PBEsol predicts that PdC6 (palladium carbide) (P6/mmm) has a calculated E_g of 0.0 eV. PBEsol predicts that ordered AlAs0.875Sb0.125 (Pm) ((001)-plane biaxial strain: -1%) has an energy difference ΔE with respect to the unstrained lattice of 1.845 meV/atom and a mean in-plane stress (negative in compression) of -1.223 GPa. PET-OMAD-S (machine-learned potential) gives ordered Si0.125Ge0.875 (P-43m) ((111)-plane biaxial strain: -0.8%) (remark: without LO-TO splitting) a highest phonon wavenumber at q = 0 (without LO–TO splitting) of 377 cm^-1. PBE gives KBiO2 (potassium bismuth oxide) (R-3m) an enthalpy of formation of -1.3 eV/atom. PET-MAD-S 1.6 (machine-learned potential) predicts that SrPd2As2 (strontium palladium arsenide) (I4/mmm) (at p = 8 GPa) has a lowest zone-centre optic mode frequency (negative when imaginary) of 47.50 cm^-1. PET-MAD-S 1.6 (machine-learned potential) gives MgTi11Si8 (magnesium titanium silicide) (P4/m) a bulk modulus of 125 GPa. r2SCAN gives 2H-Ag a lowest zone-centre optic mode frequency (negative when imaginary) of 68.94 cm^-1. PBE predicts that ferruccite (NaBF4) has a mean atomic volume of 13 A^3/atom. In experiments on it, the volume is 12.11 Å³/atom (diffraction). PBEsol predicts that a free-standing 2D crystal of ordered WSe0.5Te1.5 (biaxial in-plane strain ε = +0.75%) (remark: doubtful) has an electron affinity χ of 4.5 eV. PBE predicts that ZrTa2Co3B5 (zirconium tantalum cobalt boride) (P63/mmc) has an enthalpy of formation of -0.3 eV/atom. PET-MAD-S 1.6+D3(BJ) (machine-learned potential) gives Bi2SSeTe (R3m) (remark: without LO-TO splitting) a highest phonon wavenumber at q = 0 (without LO–TO splitting) of 201 cm^-1. LDA gives GdRh3B (Pm-3m) (+4.5% shear strain between [110] and [001]) a total magnetic moment per atom of 1.4 Bohr magnetons per atom. Measurements on unstrained GdRh3B (cubic perovskite, Pm-3m) find a saturation moment per atom of 1.374 μB (ceramic, 2 K, isothermal magnetisation). PBE predicts that ordered W0.5Mo0.5O3 (Amm2) (+3% [010] uniaxial strain, lateral dimensions fixed) has an average electron effective mass of 0.53 m₀. PBE predicts that tetragonal SrHfO3 has a unit-cell parameter a of 5.796 Å, a c lattice constant of 8.362 Å, a density of 7.428 g/cm^3, an average nearest-neighbor distance of 2.202 Å and a minimum Hf–neighbor distance d_min of 2.090 Å. Measurements on SrHfO3 (orthorhombic perovskite, Pnma) find a density of 7.6 g/cm³. PBE0@PBE gives K2SeBr6 (Fm-3m) ((001)-plane biaxial strain: -0.5%) a calculated minimum direct band gap of 3.665 eV. PBEsol predicts that ScY2AlN4 (P-42m) has a harmonic mean of the directional hole effective masses of 1.268 m₀.